First-principles data

BaLaNO (R3m), +1% biaxial strain in the (10-10) plane by HSE06 (remark: without LO-TO splitting) => highest phonon wavenumber at q = 0 (without LO–TO splitting) 458 cm-1
SrMg<sub>2</sub>Ag<sub>3</sub> (#191) by PET-OMat-S (machine-learned potential) => V/N 23 Å³ per atom
Ti3WAl2 (P-3m1) by HSE06 => lowest zone-center optical phonon frequency (negative if imaginary) 144.8 cm-1
orthorhombic YInO<sub>3</sub> by r2SCAN => static ε<sub>r</sub> 35 [measured: YInO3 (P63cm): static permittivity 10 (295 K, impedance spectroscopy)]
tetragonal Zr-Ga-In compound ZrGaIn2 (I4/mmm) by PET-OMAD-S (machine-learned potential) => lowest zone-center optical phonon frequency (negative if imaginary) 86.47 cm-1
ordered Mg<sub>0.25</sub>Cd<sub>0.25</sub>Zn<sub>0.5</sub> (#139), on the lattice of MgAuZn2 by PBEsol => ρλ figure of merit for basal-plane transport 8.061 10⁻¹⁶ Ω m², c-axis resistivity scaling figure of merit (ρ<sub>0λ</sub>) 7.478 10⁻¹⁶ Ω m²
Lu<sub>2</sub>AlSn<sub>3</sub>O<sub>6</sub> (#12), on the lattice of Lu2ScSn3O6 by PBEsol (remark: without LO-TO splitting) => highest phonon wavenumber at q = 0 (without LO–TO splitting) 541 cm-1
PdAg (Fddd) by r²SCAN+D3(BJ) => average DOS within approximately ±0.4 eV of the Fermi level 0.431 states/eV per atom
Mg5CdO6 (P-6m2) by LDA+U => theoretical band gap 1.7 eV
two-layer pseudowollastonite (CaSiO3) (C2/c), +2.4% uniaxial strain along [001] by r2SCAN => strain-induced change in total energy 2.861 meV per atom, tension-positive uniaxial stress 2.937 GPa
Ti<sub>2</sub>Ta<sub>3</sub>WC<sub>3</sub> (#156) by HSE06 => V/N 13 Å³ per atom
Zr<sub>2</sub>P (#129) by PBEsol => average DOS within approximately ±0.4 eV of the Fermi level 0.584 states/eV per atom, highest zone-center phonon frequency of the computed cell 335.1 cm-1
GeC (#136) by r²SCAN+SOC => theoretical band gap 2.5 eV
Nb<sub>2</sub>Ru<sub>5</sub>Ir (#38) by LDA => average DOS within approximately ±0.2 eV of the Fermi level 1.289 states/eV per atom
Ta<sub>2</sub>Ti<sub>2</sub>GeSi (#99) by PBEsol (remark: without LO-TO splitting) => highest phonon wavenumber at q = 0 (without LO–TO splitting) 419 cm-1
marcasite-type RuAs2 (Pnnm), +3% uniaxial strain along [001] by r2SCAN => unit-cell parameter a 5.384 Å, unit-cell edge length b 6.198 Å, unit cell dimension c 3.091 Å, ρ 8.078 g/cc, mean nearest-neighbour distance 2.456 Å, shortest As–X distance (X in the first shell) 2.456 Å [measured: RuAs2 (Pnnm): a = 5.41, b = 6.17 Å (on the paper's own axes); unstrained RuAs2 (anduoite (marcasite type), Pnnm): density 8.25 g/cm³]
Li<sub>6</sub>OTe<sub>2</sub> (#164) by GW (G0W0 from PBEsol) => theoretical band gap 2.6 eV
Zr<sub>3</sub>PbO<sub>8</sub> (#21) by HSE06 (remark: doubtful) => harmonic mean of the directional hole effective masses 2.153 m_0
V<sub>2</sub>Fe (#63) by PBEsol => K<sub>0</sub> 241 GPa
Ti<sub>2</sub>Ni<sub>3</sub> (#12) by r2SCAN => electron-phonon coupling strength λ 0.674, electron mean free path at 300 K 2.055 nm
Cs<sub>8</sub>AsPI<sub>2</sub> (#12) by r2SCAN => average distance from As to its 8 nearest neighbors 3.681 Å, average distance from P to its 8 nearest neighbors 3.632 Å
Mn<sub>2</sub>B (#140) by HSE06 (remark: without LO-TO splitting) => highest phonon wavenumber at q = 0 (without LO–TO splitting) 634 cm-1
ZrSi5C4Ge2 (P3m1) by PBEsol => formation energy from the elements 0.1 eV atom⁻¹
RuCuBi<sub>2</sub>O<sub>6</sub> (#146) by PET-OMat-S (machine-learned potential) (remark: not the ground state) => V/N 14 Å³ per atom